Simulation summary

[HSE06+D3(BJ)] ZrMo2O8 (C2/m): calculated minimum vertical band gap = 4.454 eV
[DFT-PBEsol] Cu2HgGeSeTe3 (Cm, no. 8): density of electronic states g(E) within roughly 0.2 eV on either side of the Fermi level = 0.078 states/eV per atom
[DFT-r2SCAN] Ag5Li3 (P4/mmm, no. 123), at 3 GPa: a-axis lattice constant = 2.869 Å, c = 15.92 Å, crystal density = 7.098 g cm⁻³, mean nearest-neighbour (NN) spacing = 2.782 Å, minimum distance from Li to its nearest neighbors = 2.694 Å, longest Li bond length in the first coordination shell = 2.905 Å
[HSE06+D3(BJ)] ScCuP2Se6 (P-31c, no. 163): calculated minimum vertical band gap = 1.876 eV
[DFT-PBEsol] EuMg5Ga2 (Immm, no. 71): E_form = -0.2 eV per atom
[mTASK] Hf5S4Se6 (C2/m, no. 12): calculated minimum vertical band gap = 1.703 eV
[PBEsol+DMFT] chromium dioxide (R3m, no. 160), on the lattice of MoO2: calculated electronic band gap = 0.0 eV
[DFT-PBEsol] K2NiF4-type Rb2NiF4, spins parallel: largest single-site spin moment (m_max) = 1.699 μ_B
[DFT-PBEsol] rutile-type zirconia: calculated minimum vertical band gap = 3.608 eV [measured: ZrO2 (monoclinic, P21/c): smallest direct gap = 5.3 eV (electron energy loss spectroscopy)]
[PET-OMAD-S (machine-learned potential)] BeCd6Te7 (R3, no. 146): C44 = 13.39 GPa, VRH Poisson's ratio = 0.338, polycrystalline longitudinal elastic wave velocity vl = 3.279 km/s, polycrystalline transverse sound velocity = 1.621 km/s, Debye temperature ΘD from the average sound velocity = 170.4 K
[RPA@r2SCAN] TiCu2Zn (P4/mmm, no. 123): E_form = -0.1 eV per atom
[MS-B86bl] C8H9NSe (P-1, no. 2), -0.75% biaxial strain in the (001) plane: calculated electronic band gap = 2.3 eV
[DFT-r2SCAN] copper germanium telluride (Imm2, no. 44), at 2 GPa: Debye temperature ΘD from the average sound velocity = 229.1 K
[N12] Cs4CrGeBr12 (R-3m, no. 166), +3% uniaxial strain along [0001]: density of electronic states g(E) within roughly 0.4 eV on either side of the Fermi level = 0.862 states/eV per atom, spin polarization around the Fermi energy = 26.45 %, largest single-site spin moment (m_max) = 2.261 μ_B
[DFT-PBEsol] RbScTe2 (P63/mmc, no. 194): volume per atom = 33 A^3/atom
[MACE-MPA-0 (machine-learned potential)] VWAs2 (Pmc21, no. 26) (remark: without LO-TO splitting): top zone-centre optical mode = 250 cm^-1
[PET-MAD-S 1.6 (machine-learned potential)] KBaP (F-43m, no. 216), +2.4% biaxial strain in the (110) plane, other dimensions held: energy difference ΔE with respect to the unstrained lattice = 7.558 meV atom⁻¹, direction-averaged in-plane stress σip (positive for tension) = 1.303 GPa
[DFT-r2SCAN] TiIrCo4 (F-43m, no. 216), +2.4% uniaxial strain along [001], other dimensions held (remark: doubtful): density of electronic states g(E) within roughly 0.2 eV on either side of the Fermi level = 0.747 states/eV per atom, spin polarization around the Fermi energy = -28.91 %, largest single-site spin moment (m_max) = 1.941 μ_B
[DFT-r2SCAN] RuAu7 (Fm-3m, no. 225), on the lattice of RuIr7: net spin moment = 0.0 μ_B/atom
[r2SCAN+D3(BJ)] C2N4O4S3 (C2/c, no. 15): minimum distance from S to its nearest neighbors = 1.559 Å, longest S bond length in the first coordination shell = 1.718 Å
[HSE12s] SrAu2Al2 (P4/nmm): density of electronic states g(E) within roughly 0.2 eV on either side of the Fermi level = 0.379 states/eV per atom
[r2SCAN+rVV10] C16H14IN3Se2 (P1, no. 1): electron effective mass = 3.51 mₑ
[MACE-MPA-0 (machine-learned potential)] Au5Cu3 (I4mm, no. 107), at 8 GPa: volume per atom = 15 A^3/atom
[DFT (LDA)] InAl3P4 (Fmmm, no. 69), on the lattice of InAl3As4: density of electronic states g(E) within roughly 0.2 eV on either side of the Fermi level = 0.506 states/eV per atom
[DFT-PBEsol] Zn2SnGeAs4 (Ama2, no. 40): volume per atom = 24 A^3/atom
[GAM] LiInGeS4 (I-4, no. 82): electron effective mass = 0.42 mₑ
[HSE12] WMn2Zn (P4/mmm, no. 123) (remark: doubtful): VRH shear modulus G = 75.64 GPa, Hill Young's modulus EH = 181.9 GPa, C11 = 180.7 GPa, C12 = 83.07 GPa, C13 = 60.52 GPa, C33 = 154.0 GPa
[rMS-RPBEl] U3Si (I4/mcm), +2.4% biaxial strain in the (100) plane: density of electronic states g(E) within roughly 0.2 eV on either side of the Fermi level = 2.304 states/eV per atom
[BEEF-vdW] Au3Cd (I4/mmm): density of electronic states g(E) within roughly 0.2 eV on either side of the Fermi level = 0.295 states/eV per atom, average vF = 13.49 10⁵ m/s
[DFT-HSE06] InGa3Al4N8 (P3m1, no. 156), +2.25% uniaxial strain along [0001], other dimensions held: calculated minimum vertical band gap = 2.395 eV, orientationally averaged effective hole mass (harmonic average) = 0.781 mₑ, energy difference ΔE with respect to the unstrained lattice = 6.876 meV atom⁻¹, longitudinal stress in uniaxial tension (+) or compression (−) = 8.663 GPa
[DFT-r2SCAN] rocksalt germanium monosulfide (Fm-3m, no. 225) (remark: doubtful: it includes the strain energy of another functional's geometry): E_form = -0.2 eV per atom [measured: GeS (Pnma): formation enthalpy = -69 kJ/mol, or -0.358 eV/atom (298 K)]
[DFT-r2SCAN] wolframite InTaO4 (P2/c), +2% biaxial strain in the (010) plane (remark: doubtful: two programs disagree under PBEsol): Im(ñ) at 193 nm = 1.472